Computed values

GGA-PBEsol gives Ge2STe (Cm) a theoretical E_g (direct) of 0.641 eV.
HSE06@PBE gives the (11-20) surface of Mg2AsI (R3m) (11.0 Å film) a theoretical E_g (direct) of 1.996 eV.
optB88-vdW gives a wurtzite CdSe(10-10) slab (7.5 Å thin film) a theoretical E_g (direct) of 1.269 eV. Experimentally, bulk CdSe (hexagonal, P63mc) has a band gap of 1.75 eV.
GGA-PBE predicts that a rhombohedral ZnSiN2(11-20) slab (R3m, no. 160) (7.7 Å thin film) has a theoretical E_g (direct) of 1.219 eV.
PBE+D4 gives the (110) surface of CaSO4 (F-43m) (6.0 Å film) a theoretical E_g (direct) of 5.133 eV.
PBE+D3(BJ) predicts that a 2D slab of trigonal PtPBr (P3m1, no. 156) (3 monolayers) has a theoretical E_g (direct) of 1.414 eV.
PBE+D3 gives orthorhombic CdZn4SSe4 (Imm2, no. 44) a theoretical E_g (direct) of 1.280 eV.
HSE06@PBE predicts that a sheet of ZrSn3S8 (P2/m) (1 layer) has a theoretical E_g (direct) of 2.258 eV.
GGA-PBE gives a monoclinic ZnWO4(001) slab (7.5 Å thin film) a theoretical E_g (direct) of 2.927 eV.
HSE03 predicts that a 2D slab of SnSi3H (F substitution at the outermost H sites) has a theoretical E_g (direct) of 1.191 eV.
HSE06 hybrid DFT gives the (010) surface of BiSeI (Pnma) (6.3 Å film) a theoretical E_g (direct) of 2.133 eV. When BiSeI (Pnma) is measured, the smallest direct gap is 1.39 eV (film, room-temperature photoluminescence peak).
RPBE+D3 predicts that a trigonal MgZnSSe(11-20) slab (P3m1, no. 156) (4.0 Å thin film) has a theoretical E_g (direct) of 3.185 eV.
HSEsol predicts that hexagonal SnSSe (P63mc, no. 186) has a theoretical E_g (direct) of 1.559 eV.
GGA-PBE gives an orthorhombic SnGe3(100) slab (Pmn21, no. 31) (H-passivated thin film, t = 6.3 Å) a theoretical E_g (direct) of 1.760 eV.
PBE0@PBE gives a trigonal Rb2LiRhCl6(10-10) slab (P-3m1, no. 164) (11.9 Å thin film) a theoretical E_g (direct) of 4.178 eV.
HSE06 hybrid DFT gives a trigonal GaAlNP(11-20) slab (P3m1, no. 156) (5.2 Å thin film) a theoretical E_g (direct) of 2.427 eV.